Simulation summary

Within HSE, Rb2LiDyBr6 (Fm-3m) (remark: 4f levels left out) is found to have a computed energy band gap of 5.37 eV.
Within r2SCAN+U+rVV10, VGa2Br2Cl6 (P-3, no. 147) is found to have a formation energy relative to the convex hull of 41 meV atom⁻¹ and a density of 2.71 g/cc.
GaTeBr (Cmc21, no. 36) was studied in HSE, where its computed energy band gap equals 2.92 eV.
Within r²SCAN, RuRb3F6 (P-1, no. 2) is found to have a ⟨q_Bader⟩(Rb) of 0.91 e, a ⟨q_Bader⟩(Ru) of 1.78 e and a ⟨q_Bader⟩(F) of -0.75 e.
Ga3Ni2La3 (C2/m, no. 12) was studied in r²SCAN, where its d_NN(Ni–Ga) equals 2.42 Å, its d_NN(La–Ni) equals 2.68 Å and its d_NN(La–Ga) equals 3.23 Å.
Within HSE, SeOCl2 (P21/c, no. 14) is found to have a computed minimum direct energy gap of 4.38 eV and a computed E_g (with SOC) of 4.32 eV.
CsSbTeO6 (P312) was studied in r²SCAN, where its d_NN(Te–O) equals 1.94 Å, its d_NN(Sb–O) equals 2.00 Å and its d_NN(Cs–O) equals 3.08 Å.
Within r²SCAN, Ni13Sc4C4 (Cmmm, no. 65) is found to have an atomic volume of 11.9 A^3/atom.
Within r2SCAN+rVV10, In2CaBaCl6 (R3, no. 146) is found to have a d_NN(Ca–Cl) of 2.72 Å, a d_NN(In–Cl) of 2.95 Å and a d_NN(Ba–Cl) of 3.01 Å.
Na2P3 (Fmmm, no. 69) was studied in r²SCAN, where its electron effective mass along [001] equals 0.36 m_e, its conduction-band effective mass along a equals 0.62 m_e and its electron effective mass along b equals 1.3 m_e.
Bi5Se5S2 (C2/m, no. 12) was studied in r2SCAN+rVV10, where its enthalpy of formation equals -0.37 eV per atom.
Ag2Pt3Ba (P6/mmm, no. 191) was studied in r²SCAN, where its average Bader volume per Ba atom equals 23.4 Å³, its average Bader volume per Pt atom equals 21.5 Å³ and its average Bader volume per Ag atom equals 16.7 Å³.
Within r²SCAN, AuTaZr (P4/nmm, no. 129) is found to have a C_abs/V of a small sphere in water (400–700 nm) of 11 μm²/μm³ and a C_abs/V of a small sphere in water (700–1350 nm) of 5.8 μm²/μm³.
SnNi5La12 (Immm, no. 71) was studied in r²SCAN, where its La 5d projected DOS at the Fermi level (states/eV per La atom) equals 0.91, its La 4f projected DOS at the Fermi level (states/eV per La atom) equals 0.098, its Ni 3d projected DOS at the Fermi level (states/eV per Ni atom) equals 0.24, its Sn 5s projected DOS at the Fermi level (states/eV per Sn atom) equals 0.037 and its Sn 5p projected DOS at the Fermi level (states/eV per Sn atom) equals 0.31.
Within r²SCAN, Pd2TaMg (P4/mmm, no. 123) is found to have a V_zz(Mg) of 0.08 ×10²¹ V/m², an electric field gradient asymmetry η at the magnesium nucleus of 0.00, an absolute value of eQV_zz/h at the magnesium nucleus of 0.408 MHz, a highest nuclear quadrupole resonance frequency of magnesium of 0.122 MHz, a V_zz(Pd) of 1.52 ×10²¹ V/m² and an electric field gradient asymmetry η at the palladium nucleus of 0.00.
Within r²SCAN, SnPtV6 (Pm-3, no. 200) (remark: With all its spins parallel, the crystal lies 13 meV per spin above this order in r2SCAN, which is far less than in the model. So its spins don't follow the model, and none of these values can be relied on) is found to have an average spin moment per V atom including induced moments of 1.16 μ_B.
Sr2HfZrP4 (P2/m) was studied in r²SCAN, where its enthalpy of formation equals -1.42 eV per atom.
Sb-121 Mossbauer data on CrSr2SbO6 (I4/m, no. 87) was studied in r²SCAN, where its Sb Mössbauer shift δ (w.r.t. InSb) equals 8.82 mm/s, its Sb quadrupole coupling constant equals -0.67 mm/s, its V_zz(Sb) equals 1.53 ×10²¹ V/m² and its electric field gradient asymmetry η at the antimony nucleus equals 0.00.
IrMgSc (P-62m, no. 189) was studied in r²SCAN, where its N(E_F) with SOC equals 0.46 per eV per atom and its spin-orbit-corrected cohesive energy E_coh equals 4.67 eV per atom.
Be3ZnO4 (I-42m, no. 121) was studied in HSE, where its computed minimum direct energy gap equals 6.37 eV and its computed E_g (with SOC) equals 6.37 eV.
Within r2SCAN shifted to the HSE06 gap, TlP4N7 (Pmn21, no. 31) is found to have a direct absorption onset at α = 1 μm⁻¹ of 4.85 eV, a computed energy difference ΔE (absorption onset minus band gap) of 0.17 eV, a direct absorption onset at α = 10 μm⁻¹ of 5.28 eV, a direct optical absorption coefficient α at λ = 589 nm of 0.00 per μm and an ideal solar conversion efficiency of a 0.5 micron thick PV cell without phonon-assisted absorption of 0.0 %.
Al3Ti2Hf4N3 (C2/c, no. 15) was studied in r²SCAN, where its N(E_F) with SOC equals 0.37 per eV per atom and its spin-orbit-corrected cohesive energy E_coh equals 6.08 eV per atom.
Within r²SCAN, Ga2ZnCuSr (I-4m2, no. 119) is found to have a lightness (L*) of 79, an a* value of 0.00, a CIE 1976 b* coordinate of 8 and a C*_ab of 8.
FeN (F-43m, no. 216) was studied in r²SCAN, where its bandgap pressure coefficient α_P equals -24.0 meV/GPa, its computed band gap volume deformation potential equals 4.03 eV, its computed hydrostatic deformation potential of the lowest direct gap (dE/d ln V) equals 3.10 eV, its volume scaling exponent of the magnetic moment equals 0.62 and its bulk modulus (K) equals 168 GPa. Measurements on FeN (P63/mmc) find a bulk modulus of 185 GPa (single crystal, single-crystal synchrotron XRD in a diamond anvil cell).